{"compound": "orthorhombic Ni5 Zn1", "space_group": "Cmmm, No. 65", "system": "+1.5% uniaxial deformation along [100]", "method": "DFT-PBEsol", "volume per atom [Å3/atom]": 11}
{"compound": "trigonal Au5 Bi1 Cu4", "space_group": "P3m1, No. 156", "method": "BEEF-vdW", "formation energy [eV/atom]": 0.0}
{"compound": "rhombohedral Cr1 Ga1 O6 V2", "space_group": "R3, No. 146", "method": "DFT-r2SCAN", "R(589 nm) [%]": 17.88, "refractive index n (λ = 589 nm)": 2.465, "extinction coefficient at 589 nm": 0.028, "refractive index n (λ = 193 nm)": 2.584, "extinction coefficient at 193 nm": 1.231}
{"compound": "orthorhombic Ba1 O5 Ti2", "space_group": "Pnma, No. 62", "system": "ε_biax = +1.5% in the (100) plane, all other strains zero", "method": "DFT-PBEsol", "theoretical band gap [eV]": 2.8, "experimental value": "Ba1 O5 Ti2 (C2): optical gap 3.4 eV (roughly, at an unstated temperature, from the optical absorption edge, on a single crystal)"}
{"compound": "LiB3S5", "space_group": "P1", "method": "r²SCAN-L", "directionally averaged hole effective mass (harmonic mean) [m_0]": 1.841}
{"compound": "tetragonal ordered In0.75Al0.25As0.5Sb0.5", "space_group": "P-4m2, No. 115", "system": "+2.4% uniaxial deformation along [100]", "method": "DFT-HSE06", "theoretical band gap [eV]": 0.4}
{"compound": "SrLuF5", "space_group": "Immm", "method": "DFT-PBEsol", "me* [m_0]": 0.60}
{"compound": "rhombohedral Ag1 F2 H1", "space_group": "R-3m, No. 166", "system": "+2% biaxial strain parallel to (0001)", "method": "rSCAN", "remark": "doubtful", "directionally averaged hole effective mass (harmonic mean) [m_0]": 5.054}
{"compound": "rhombohedral Ga1 Ni1 O6 Sc2", "space_group": "R3, No. 146", "method": "CHGNet 0.3.0 (machine-learned potential)", "volume per atom [Å3/atom]": 11}
{"compound": "half-Heusler LuNiSb", "space_group": "F-43m, No. 216", "method": "BLYP", "volume per atom [Å3/atom]": 22, "experimental value": "volume 20.04 Å³/atom (diffraction)"}
{"compound": "monoclinic Bi1 Ir1 O4", "space_group": "C2/c, No. 15", "method": "MACE-MPA-0 (machine-learned potential)", "remark": "without LO-TO splitting", "highest optical phonon frequency at Γ [cm^-1]": 644}
{"compound": "monoclinic O5 Ta2", "space_group": "C2/m, No. 12", "method": "DFT (LDA)", "me* [m_0]": 0.42}
{"compound": "trigonal Ba1 Co1 O6 Sc1", "space_group": "P312, No. 149", "method": "DFT (LDA)", "magnetization M [μB per atom]": 0.4}
{"compound": "hexagonal Ge1 Ru3", "space_group": "P6_3/mmc, No. 194", "method": "r²SCAN+rVV10", "formation energy [eV/atom]": 0.1}
{"compound": "monoclinic Cu2 La3 Sn4", "space_group": "C2/m, No. 12", "system": "+2% biaxial strain parallel to (100)", "method": "DFT-r2SCAN", "volume per atom [Å3/atom]": 27}
{"compound": "monoclinic H1 K1 Se1", "space_group": "P2_1/m, No. 11", "method": "DFT-r2SCAN", "remark": "doubtful: it relaxed to a cell whose proportions differ from the given one's by over 8%", "directionally averaged hole effective mass (harmonic mean) [m_0]": 0.911, "arithmetic mean of the Voigt and Reuss shear moduli [GPa]": 6.34, "Young's modulus E in the Hill approximation [GPa]": 16.56, "Poisson's ratio (Voigt–Reuss–Hill average)": 0.306, "polycrystalline longitudinal sound velocity [km/s]": 2.977}
{"compound": "orthorhombic Re1 Ta1 W5", "space_group": "Fmm2, No. 42", "method": "DFT (LDA)", "remark": "doubtful: it includes the strain energy of another functional's geometry", "formation energy [eV/atom]": 0.0}
{"compound": "trigonal Cd1 S5 Se1 Zn5", "space_group": "P3m1, No. 156", "method": "DFT-HSE06", "me* [m_0]": 0.20}
{"compound": "ScBN2", "space_group": "P3m1", "method": "DFT-r2SCAN", "directionally averaged hole effective mass (harmonic mean) [m_0]": 1.220}
{"compound": "monoclinic ordered Mg0.5Zn0.5O", "space_group": "Cm, No. 8", "system": "ε_biax = +1.6% in the (001) plane, all other strains zero", "method": "DFT-r2SCAN", "average nearest-neighbor distance [angstrom]": 1.988, "d_min(Zn–first shell) [angstrom]": 1.987, "first-shell Zn bond distance (max.) [angstrom]": 2.018}
{"compound": "orthorhombic W3 Zr1", "space_group": "Immm, No. 71", "method": "PET-OMAD-S (machine-learned potential)", "formation energy [eV/atom]": 0.1}
{"compound": "tetragonal Ag1 Au3 Pd20", "space_group": "I4/mmm, No. 139", "system": "+1.6% uniaxial deformation along [110]", "method": "DFT-r2SCAN", "average strain perpendicular to the loading direction [%]": -0.698}
{"compound": "tetragonal Cu2 Mn1 Rh5", "space_group": "I4/mmm, No. 139", "system": "+1.6% biaxial strain parallel to (100)", "method": "PET-OMat-S (machine-learned potential)", "total energy per atom referenced to zero strain [meV/atom]": 5.119, "average in-plane stress (tensile positive) [GPa]": 3.712}
{"compound": "tetragonal ordered GeS0.25Se0.5Te0.25", "space_group": "P4/mmm, No. 123", "method": "DFT-r2SCAN", "volume per atom [Å3/atom]": 23}
{"compound": "trigonal Mo1 Te8 V1 W2", "space_group": "P3m1, No. 156", "method": "rev-vdW-DF2", "volume per atom [Å3/atom]": 25}
{"compound": "monoclinic Mg5 Ta3 Zr1", "space_group": "C2/m, No. 12", "system": "ordered C2/m structure with 50% unlike-atom pairs", "method": "DFT-HSE06", "D(E) averaged from about 0.4 eV below to about 0.4 eV above EF [states/eV per atom]": 0.424}
{"compound": "K3NbO2SeS", "space_group": "Cmc21", "method": "DFT-PBEsol", "directionally averaged hole effective mass (harmonic mean) [m_0]": 1.787, "E − E(Cm ordering) [meV/atom]": 0.235}
{"compound": "Ba2HfSTe2Se", "space_group": "Immm", "method": "DFT-HSE06", "theoretical band gap [eV]": 0.9}
{"compound": "Ta2Cr", "space_group": "I4/mmm", "method": "DFT-HSE06", "theoretical band gap [eV]": 0.0}
{"compound": "B2 CoFe", "method": "AM05", "remark": "doubtful: it includes the strain energy of another functional's geometry", "formation energy [eV/atom]": 0.0}
{"compound": "orthorhombic As3 Ga1 In5 Sb3", "space_group": "Pmm2, No. 25", "system": "-0.75% biaxial strain parallel to (100)", "method": "DFT-r2SCAN", "remark": "doubtful", "extinction coefficient at 589 nm": 1.143}
{"compound": "Co3AlCu2", "space_group": "Amm2", "method": "EAM (force field)", "remark": "without LO-TO splitting", "highest optical phonon frequency at Γ [cm^-1]": 316}